DFT results

* Ta2CN [Pmmm], Pmmm configuration: PET-OMAD-S (machine-learned potential) cell volume per atom 10.7 A^3/atom
* tantalum niobium nitride TaNb3N4 [C2], 44% unlike-species pairs, C2 ordering: GGA-PBEsol cell volume per atom 10.6 A^3/atom
* NbP (niobium phosphide) [P-6m2], -1.5% equibiaxial strain in (10-10): SCAN cell volume per atom 15.6 A^3/atom
* Sr2BiAsO6 [I4/m], -1.5% equibiaxial strain in (001): PET-OMat-S+D3(BJ) (machine-learned potential) cell volume per atom 13.5 A^3/atom
* lead bismuth niobium oxide Pb2BiNbO6 [P4/mmm], P = 6 GPa: MACE-MPA-0 (machine-learned potential) cell volume per atom 15.0 A^3/atom
* Al3Sn intermetallic [P6_3/mmc]: GGA-PBEsol cell volume per atom 19.0 A^3/atom
* Ca3CoNiO6 [R-3c]: PBE+U cell volume per atom 11.5 A^3/atom
* K2Pb2CS [P3m1]: GGA-PBE cell volume per atom 29.3 A^3/atom
* manganese nickel arsenide MnNiAs2 [P-3m1]: GGA-PBE (remark: not the ground state) cell volume per atom 15.0 A^3/atom
* B2 ruthenium aluminide, P = 2.5 GPa: RPBE cell volume per atom 13.6 A^3/atom [expt.: RuAl (Pm-3m) at ambient pressure: volume = 13.39 Å³/atom (diffraction)]
* tantalum platinum selenide TaPtSe4 [C2/c], uniaxially strained by -0.75% along [010]: PBE+D3(BJ) cell volume per atom 21.3 A^3/atom
* SiTi [I-4m2]: GGA-PBE cell volume per atom 16.0 A^3/atom